tripotassium phosphide (P6₃/mmc, no. 194), +2.4% biaxial strain in the (0001) plane | r²SCAN | atomic volume: 36 Å3/atom
LiScSn2O6 (R3) | LDA | atomic volume: 11 Å3/atom
tellurium disulfide (C2, no. 5) | rVV10 | atomic volume: 27 Å3/atom
Ta₂CaK₂O₇ (I4/mmm, no. 139) | r²SCAN+D3(BJ) | atomic volume: 14 Å3/atom
In₆Cd₄O₁₂Te (I4̄3m, no. 217) | r²SCAN | atomic volume: 20 Å3/atom
cesium hexafluoroaurate(V) (R3̄m, no. 166), +1% biaxial strain in the (0001) plane | SCAN+rVV10 | atomic volume: 18 Å3/atom
GaZnCa (P6₃/mmc, no. 194) | r²SCAN | atomic volume: 21 Å3/atom
PtScMg (Cmcm, no. 63), -3% biaxial strain in the (001) plane | BEEF-vdW | atomic volume: 19 Å3/atom
ScZrY₂P₂ (Immm, no. 71), +0.8% biaxial strain in the (001) plane | WC | atomic volume: 20 Å3/atom
ZnAu₂SiS₄ (Pmn2₁, no. 31), -2.4% biaxial strain in the (001) plane | r²SCAN+rVV10 | atomic volume: 20 Å3/atom
Fe₂Pt₅Ni (I4/mmm, no. 139) | r²SCAN+rVV10 | atomic volume: 14 Å3/atom
Mo₂GeSi₃ (P4/mmm, no. 123) | SCAN | atomic volume: 14 Å3/atom
SrBaTi2N4 (P4mm) | r²SCAN | atomic volume: 15 Å3/atom
Sn₄PdCo (P4/mmm, no. 123) | HSE | atomic volume: 21 Å3/atom
lutetium disilicate (Fd3̄m, no. 227) | LDA | atomic volume: 10 Å3/atom [experiment: Lu2Si2O7 (C2/m): volume 12.51 Å³/atom (293 K, diffraction)]
titanium monosilicide (P4/mmm, no. 123) | optB88-vdW | atomic volume: 15 Å3/atom
In₈Bi₂NiCu (I4/mmm, no. 139) | GGA-PBEsol | atomic volume: 25 Å3/atom
ZnPdRhY (F4̄3m, no. 216) | GGA-PBEsol | atomic volume: 17 Å3/atom
AlTa₃C₂ (P6₃/mmc, no. 194), +1.5% uniaxial strain along [0001] | MS-PBEl | atomic volume: 13 Å3/atom [experiment: unstrained AlTa3C2 (P63/mmc): volume 13.32 Å³/atom (293 K, diffraction)]
L12 InMg₃ | HISS | atomic volume: 23 Å3/atom
Zn₄AgInLa₆ (I4/mmm, no. 139), +1.2% uniaxial strain along [001] | PET-OMat-S (machine-learned potential) | atomic volume: 28 Å3/atom
cubic indium mononitride, -1% uniaxial strain along [110] | GFN1-xTB (tight binding) | atomic volume: 17 Å3/atom [experiment: unstrained InN (P63mc): volume 15.39 Å³/atom (diffraction)]
Na2AgAuS2 (P-6m2) | WC | atomic volume: 21 Å3/atom
lithium metavanadate (Cm, no. 8) | r²SCAN | atomic volume: 15 Å3/atom
LiAu (P4/nmm), 2 + 2 superlattice | GGA-PBEsol | atomic volume: 15 Å3/atom
WMoSi₂C₄ (P3m1, no. 156) | HSE | atomic volume: 11 Å3/atom
SrLaS2F (P4/nmm) | vdW-DF-cx | atomic volume: 24 Å3/atom
CuWTi (P4/nmm, no. 129), +2.4% biaxial strain in the (110) plane | BEEF-vdW | atomic volume: 15 Å3/atom
Ga₂InB₂P₅ (R3m, no. 160) | r²SCAN | atomic volume: 18 Å3/atom
GaAg₂Y₂ (Cmmm, no. 65) | r²SCAN | atomic volume: 22 Å3/atom
Mg₅CaP₄ (P3̄m1, no. 164) | MS1 | atomic volume: 21 Å3/atom
cubic ferrosoferric oxide | r²SCAN | atomic volume: 11 Å3/atom [experiment: volume 10.56 Å³/atom (diffraction)]